DFT results

Task: estimate the r²SCAN+rVV10 result for In2 S1 Te1 (Pmmn).
Answer: volume 31.7 Å³/atom

Q: What does r2SCAN give for GdRu6P4 (P-6m2)?
A: The volume is 14.0 Å³/atom.

Task: estimate the r²SCANh result for Sc3AlO6 (R-3).
Answer: volume 10.9 Å³/atom

Q: What does r²SCAN+rVV10 give for Cl6 Cs2 Ga1 In1 (Fm-3m)?
A: The volume is 30.0 Å³/atom.

Task: estimate the r²SCAN+rVV10 result for PbPtF6 (R-3m).
Answer: volume 13.3 Å³/atom

Task: estimate the r2SCAN result for Hf1 Mo2 O8 (P-3m1).
Answer: volume 16.6 Å³/atom

Task: estimate the HSE06 result for In1 Na1 Se2 (I-42d).
Answer: volume 30.8 Å³/atom
In experiments on In1 Na1 Se2 (R-3m), the volume is 23.79 Å³/atom (diffraction).

Q: What does r2SCAN give for Cl1 F2 V1 (Pnma)?
A: The volume is 17.1 Å³/atom.

Task: estimate the r2SCAN result for Ir7 Y2 (R-3m).
Answer: volume 17.4 Å³/atom

Task: estimate the r²SCAN+U result for Cr2 Eu1 O4 (P2/c).
Answer: volume 12.4 Å³/atom

Q: What does r²SCAN+rVV10 give for V4TeS8Br4 (Pmmn)?
A: The volume is 25.9 Å³/atom.

Q: What does r2SCAN give for Ag2 La2 Mg1 (Immm)?
A: The volume is 27.1 Å³/atom.

Q: What does r2SCAN give for Ba1 Ni1 P2 (Cmcm)?
A: The volume is 22.1 Å³/atom.

Task: estimate the r2SCAN result for Bi1 Fe1 O3 (Cc).
Answer: volume 13.5 Å³/atom
Experimentally, Bi1 Fe1 O3 (R3c) has a volume of 12.40 Å³/atom (10 K, diffraction).

Task: estimate the r2SCAN result for α-BaB2O4.
Answer: volume 14.2 Å³/atom
In the lab, it shows a volume of 14.01 Å³/atom (298 K, diffraction).

Q: What does r²SCAN+rVV10 give for Rb2CuAsSe4 (Fddd)?
A: The volume is 29.4 Å³/atom.